Calculated properties

In the lab, ScPd2Sn (Fm-3m) shows a volume of 17.19 Å³/atom (diffraction). We ran r2SCAN on Heusler ScPd₂Sn and found that its volume per atom is 17.5 Å³/atom.
We ran r2SCAN on the (11-20) surface of In4AlN3P2 [R3m] (7.3 Å film) and found that its γ_surf is 0.43 J m-2.
We ran HSE06 on the point defect Y_{Ca} (next to 3 Ga, 7 In and 3 Pt) in Ca₂Pt₂In₃Ga [Cm] (on 1 of 8 sublattice sites) and found that its density of states within about 0.4 eV of the Fermi energy is 0.340 states/eV per atom.
We ran SevenNet-0 (machine-learned potential) on the neutral point defect V_{Pb} (site 1 of 3) in MgPb₃S₂Se₂ [Pmm2] (32-atom supercell, elemental reference states) and found that its formation energy E_f is 1.69 eV.
We ran HLE17 on PtSe₂Br₂ [C2/m] and found that its CBM effective mass is 1.36 m0.
We ran PET-OMat-S (machine-learned potential) on Fe₄CoAl [P4/mmm] (remark: without LO-TO splitting) and found that its highest phonon wavenumber at q = 0 (without LO–TO splitting) is 324 1/cm.
We ran HSE06 on Y₄N₂Br₃Cl₃ [Cm] and found that its calculated band gap Eg is 2.99 eV.
We ran vdW-DF3-opt1 on the point defect Sc_{Hf} in Hf₄Co₇Ge₆ [Im3̄m] (on 1 of 8 sublattice sites) and found that its density of states within about 0.4 eV of the Fermi energy is 0.474 states/eV per atom.
We ran LDA on a (001)-oriented slab of Y₃Sc₂ (~8 Å thick ({11-21} of the parent hexagonal lattice)) and found that its E_vac − EF is 3.30 eV.
When ordered Cd₀.₈Hg₀.₂Te [Cm] is calculated with PET-OMat-S (machine-learned potential), the softest optical mode frequency at q = 0 (negative if unstable) is 23.35 1/cm.
We ran HSE06 on the point defect Cd_{Al} (site 1 of 3) in Al₃B₃P₄As₂ [Cm] (on 1 of 6 sublattice sites) and found that its calculated energy gap between occupied and unoccupied states is 0.000 eV.
We ran SCAN+rVV10 on InGaAl₃P₅(010) [Imm2] (7.8-Å-thick slab) and found that its ionization energy is 5.72 eV.
Measurements on ZnAl2Se4 (I-4) find a band gap of 3.52 eV (13 K, optical energy gap). We ran HSE06 on ZnAl₂Se₄ [I4₁/amd] and found that its calculated maximum gap around the Fermi energy is 2.519 eV and its calculated energy gap between occupied and unoccupied states is 2.519 eV.
When the point defect W_{Nb} (6-fold site) in Nb₂V₂C₃ [R3m] (on 1 of 8 sublattice sites) is calculated with optB86b-vdW, the density of states within about 0.4 eV of the Fermi energy is 0.573 states/eV per atom.
When ZrRu₃C [Pm3̄m] is calculated with SCAN, the density of states within about 0.4 eV of the Fermi energy is 0.299 states/eV per atom.
We ran r2SCAN on the point defect Cu_{Mg} in chalcopyrite MgGeAs₂ (on 1 of 8 sublattice sites) and found that its unit-cell edge length a is 5.937 Å, its lattice parameter c is 11.00 Å, its ⟨d⟩ from the doped site to its 4 NNs is 2.432 Å and its relative variation of the volume per atom is -1.703 %.